When tetragonal As2 Ga3 P1 (I-4m2, tetragonal) (+1.2% biaxial strain in the (001) plane) is calculated with WC, the elastic strain energy is 2.329 meV/atom and the avg. in-plane stress (+ = tension) is 1.384 GPa.
When tetragonal Cd1 Li1 Na1 O4 Ti1 (I-4, tetragonal) (+3% biaxial strain in the (001) plane, other dimensions held) is calculated with PBEsol, the static dielectric constant ε<sub>0</sub> is 9.2.
When rhombohedral Al2 Ca3 S6 (R3, rhombohedral) is calculated with PBEsol, the static dielectric constant ε<sub>0</sub> is 8.8.
When orthorhombic Ba2 Br5 (Ibam, orthorhombic) is calculated with rev-vdW-DF2, the N(E) within ~0.4 eV of E<sub>F</sub> is 0.242 states/eV per atom.
When rhombohedral Cs1 In1 O2 (R-3m, rhombohedral) is calculated with PBEsol+D3 (remark: without LO-TO splitting), the ω<sub>max</sub>(Γ) is 460 cm⁻¹.
When tetragonal Cu1 Mo1 Ni2 (P4/mmm, tetragonal) is calculated with MS-B86bl (remark: doubtful), the average v<sub>F</sub> is 3.561 10⁵ m/s.
When orthorhombic Cu1 O8 Pt1 Ru2 (Immm, orthorhombic) (-0.5% biaxial strain in the (100) plane) is calculated with PBEsol, the volume is 10.3 Å3/atom.
When alpha-Sn (Fd-3m) is calculated with LDA, the volume is 34.3 Å3/atom. When it is measured, the volume is 34.19 Å³/atom (diffraction).
We ran r2SCAN+D3(BJ)-ATM on Hf2H4Se3S (Cm) and found that its volume is 21.0 Å3/atom.
When tetragonal Au1 Cu4 (I4/m, tetragonal) is calculated with HSE06, the formation energy per atom is -0.05 eV atom⁻¹.
We ran r2SCAN on rhombohedral Al1 Sb1 Te1 Zn1 (R3m, rhombohedral) (-1% uniaxial strain along [1-100]) and found that its lattice parameter along the a axis is 4.320 Å, its c lattice constant is 21.32 Å, its crystal density is 4.909 g/cm^3, its average nearest-neighbor distance is 2.636 Å, its minimum distance from Sb to its nearest neighbors is 2.614 Å and its maximum first-shell Sb–neighbour separation r<sub>max</sub> is 2.652 Å.
When trigonal H1 Mg1 Sb1 Sr1 (P3m1, trigonal) is calculated with PBEsol, the single-crystal elastic constant C13 is 24.67 GPa, the single-crystal elastic constant C33 is 25.83 GPa, the single-crystal elastic constant C44 is 30.87 GPa, the isotropic Poisson ratio (VRH) is 0.240, the polycrystalline longitudinal sound velocity is 3.799 km/s and the S-wave velocity of the polycrystalline material is 2.221 km/s.
We ran PBEsol on triclinic Cd1 S1 Se2 Te1 Zn3 (P1, triclinic) (+1.6% uniaxial strain along [001], other dimensions held) (remark: doubtful) and found that its mean electronic dielectric constant ε<sub>∞</sub> is 7.785 and its long-wavelength refractive index n<sub>∞</sub> averaged over polarisation directions is 2.790.
We ran PBEsol on hexagonal Cs1 I3 V1 (P6<sub>3</sub>/mmc, hexagonal) (remark: not the ground state) and found that its min. optical phonon freq. at Γ (imag. as negative) is 25.37 cm⁻¹.
When tetragonal Ru1 Sc1 Zn2 (I4/mmm, tetragonal) (on the lattice of YRuZn2) is calculated with HSEsol, the calculated band gap is 0.00 eV.
We ran PBEsol on orthorhombic Au1 Pd1 Rh1 Zr1 (Pmmm, orthorhombic) (+1.6% uniaxial strain along [010]) and found that its N(E) within ~0.2 eV of E<sub>F</sub> is 0.201 states/eV per atom, its average v<sub>F</sub> is 3.598 10⁵ m/s, its elastic strain energy is 2.459 meV/atom and its uniaxial stress σ (positive in tension) is 3.100 GPa.
When rhombohedral Ge1 Se6 Ti1 Zr1 (R3, rhombohedral) is calculated with r2SCAN+SOC, the N(E) within ~0.2 eV of E<sub>F</sub> is 0.254 states/eV per atom.
We ran PET-OMAD-S (machine-learned potential) on cubic Hf1 Ir1 Sb1 (F-43m, cubic) (on the lattice of TiIrSb) (remark: without LO-TO splitting) and found that its ω<sub>max</sub>(Γ) is 193 cm⁻¹.
We ran r2SCAN on tetragonal Ag1 Ga2 Zr1 (P4/mmm, tetragonal) (at 3 GPa) and found that its volume is 17.1 Å3/atom.
We ran PET-MAD-S 1.6 (machine-learned potential) on orthorhombic Pt1 S1 Sn1 (Pca2<sub>1</sub>, orthorhombic) and found that its VRH shear modulus G is 67.32 GPa, its isotropic Young's modulus in the Voigt–Reuss–Hill (VRH) scheme is 168.9 GPa, its isotropic Poisson ratio (VRH) is 0.255, its polycrystalline longitudinal sound velocity is 4.570 km/s, its S-wave velocity of the polycrystalline material is 2.622 km/s and its Debye temperature derived from elastic moduli is 321.9 K.
We ran PBEsol on Ta2W3Ru2 (R-3m) (remark: without LO-TO splitting) and found that its ω<sub>max</sub>(Γ) is 203 cm⁻¹.
We ran M06-SX on orthorhombic As3 Ga1 In2 (Imm2, orthorhombic) and found that its calculated smallest valence-to-conduction band gap at the same k-point is 0.674 eV.
When trigonal Bi1 In2 N6 Sc3 (P3m1, trigonal) is calculated with HSEsol, the m<sub>e</sub>* is 0.49 m_e.
We ran rVV10 on monoclinic Pt2 S2 Se4 Zr1 (Cm, monoclinic) and found that its volume is 22.5 Å3/atom.
We ran rev-vdW-DF2 on tetragonal F4 Tl2 Zn1 (I4/mmm, tetragonal) and found that its formation energy per atom is -2.06 eV atom⁻¹.
When tetragonal Cu1 Fr5 O2 Te1 (P4/mmm, tetragonal) (-1% biaxial strain in the (110) plane) is calculated with HSE06, the calculated smallest valence-to-conduction band gap at the same k-point is 1.506 eV.
When KRbZnSe2 (Ima2) is calculated with LDA, the formation energy per atom is -1.05 eV atom⁻¹.
When orthorhombic B1 In3 P4 (Pmm2, orthorhombic) is calculated with r2SCAN, the directional harmonic mean hole mass ⟨1/m<sub>h</sub>*⟩⁻¹ is 0.173 m_e.
We ran MS0 on hexagonal Cu2 Ge1 Zr1 (P6<sub>3</sub>/mmc, hexagonal) and found that its N(E) within ~0.2 eV of E<sub>F</sub> is 0.160 states/eV per atom.
When tetragonal Cu2 Mg1 Rh1 (P4/mmm, tetragonal) is calculated with PBEsol+SOC, the N(E) within ~0.2 eV of E<sub>F</sub> is 0.545 states/eV per atom and the average v<sub>F</sub> is 4.451 10⁵ m/s.
We ran MS1 on tetragonal Ga2 In1 P3 (I-4m2, tetragonal) and found that its volume is 22.2 Å3/atom.
When Rb2CN2 (C2/m) is calculated with r2SCAN, the m<sub>e</sub>* is 0.60 m_e.